{"compound": "GeGa₂O₄", "space_group": "Ama2, no. 40", "system": "(010) in-plane biaxial strain of +2%, no out-of-plane cell relaxation", "method": "HSE06+BSE", "exciton binding energy (lowest direct state) [eV]": 0.660, "excitation energy of the lowest-lying bright excitonic state [eV]": 3.970, "refractive index n at 589 nm with electron-hole interaction": 2.086}
{"compound": "NaRhTe₂", "space_group": "R3m, no. 160", "method": "DFT (r2SCAN)", "conduction-band effective mass [mₑ]": 0.22}
{"compound": "SrIr2In2", "space_group": "I4/mmm", "method": "BLYP", "calculated band gap [eV]": 0.00}
{"compound": "Ta2Cu2In", "space_group": "I4/mmm", "method": "hybrid DFT (HSE06)", "calculated band gap [eV]": 0.00}
{"compound": "Mg₃Se₂Te", "space_group": "Imm2, no. 44", "method": "DFT (r2SCAN)", "conduction-band effective mass [mₑ]": 0.21}
{"compound": "GaAl7N4As4", "space_group": "R3m", "system": "on the lattice of GaAl7N4P4", "method": "SOGGA11", "N(E) within ~0.4 eV of EF [states/eV per atom]": 0.130}
{"compound": "InAlZn₂", "space_group": "P4/mmm, no. 123", "method": "PET-OMAD-S (machine-learned potential)", "remark": "without LO-TO splitting", "highest optical phonon frequency at Γ [1/cm]": 229}
{"compound": "GaIn₃Sb₃As", "space_group": "Pmm2, no. 25", "method": "DFT-PBEsol", "bulk modulus K [GPa]": 47}
{"compound": "Ba₂NbS₂Se₂", "space_group": "I4/mmm, no. 139", "method": "DFT-PBEsol", "formation energy per atom [eV/atom]": -1.67}
{"compound": "VIr₃", "space_group": "Pm3̄m, no. 221", "method": "DFT (r2SCAN)", "volume [Å³/atom]": 13.8, "experiment": "volume = 13.85 Å³/atom (diffraction)"}
{"compound": "Mg₃ZnSe₄", "space_group": "P4̄3m, no. 215", "method": "DFT-PBEsol", "direction-averaged hole mass mh (harmonic mean) [mₑ]": 0.415, "isotropic shear modulus μ (Hill approximation) [GPa]": 17.07, "E_VRH [GPa]": 46.12, "ω_max(Γ) of the simulation cell [1/cm]": 305.0, "energy of mixing ΔE_mix (reference states: ZnSe and MgSe, both in space group F4̄3m) [meV/atom]": 11.88, "Hill-averaged Poisson ratio": 0.351}
{"compound": "La₂Au", "space_group": "Fm3̄m, no. 225", "method": "DFT (r2SCAN)", "remark": "doubtful", "Fermi velocity averaged over the Fermi surface [10⁵ m/s]": 3.062}
{"compound": "TiTaNbRh", "space_group": "F4̄3m, no. 216", "method": "DFT (r2SCAN)", "remark": "doubtful: two programs disagree under PBEsol", "EPC constant λ": 0.449}
{"compound": "HfPdSi", "space_group": "C2/m", "method": "SCAN", "remark": "doubtful: it includes the strain energy of another functional's geometry", "formation energy per atom [eV/atom]": -0.92}
{"compound": "TeO3", "space_group": "Pnna", "method": "DFT-PBEsol", "static dielectric constant": 9.7}
{"compound": "HfSnS₄", "space_group": "P3̄m1, no. 164", "system": "under biaxial strain of +1.5% in the (0001) plane", "method": "HSE06+D3(BJ)", "calculated Eg^dir [eV]": 2.627}
{"compound": "Na2HfTeO6", "space_group": "R-3", "method": "HISS+SOC", "calculated band gap [eV]": 6.25}
{"compound": "Pb₂SSe", "space_group": "I4₁/amd, no. 141", "system": "pressurized to 3 GPa", "method": "AM05", "volume [Å³/atom]": 25.9}
{"compound": "AgTe₂S", "space_group": "Cm, no. 8", "method": "DFT (r2SCAN)", "remark": "doubtful", "electrical resistivity at 300 K [micro-ohm cm]": 183.1}
{"compound": "BaMgAg₂V₂O₈", "space_group": "P3̄, no. 147", "method": "PET-OMAD-S (machine-learned potential)", "bulk modulus K [GPa]": 90}
{"compound": "K₂NbRuO₆", "space_group": "P4/mmm, no. 123", "method": "DFT (r2SCAN)", "volume [Å³/atom]": 12.3}
{"compound": "3R-niobium(IV) selenide", "method": "rVV10", "volume [Å³/atom]": 22.8, "experiment": "volume = 21.62 Å³/atom (diffraction)"}
{"compound": "zinc monoselenide", "space_group": "P6₄22, no. 181", "method": "PET-MAD-S 1.6 (machine-learned potential)", "volume [Å³/atom]": 20.6, "experiment": "ZnSe (F-43m): volume = 22.55 Å³/atom (diffraction)"}
{"compound": "antiperovskite La3InO", "space_group": "Pm-3m", "system": "+2.25% uniaxial strain along [110]", "method": "DFT (r2SCAN)", "mass density [g/cc]": 6.838, "average nearest-neighbour interatomic distance [Å]": 2.752, "minimum first-shell coordination distance d_min of In [Å]": 3.573, "first-shell In bond distance (max.) [Å]": 3.677, "average transverse strain [%]": -0.583}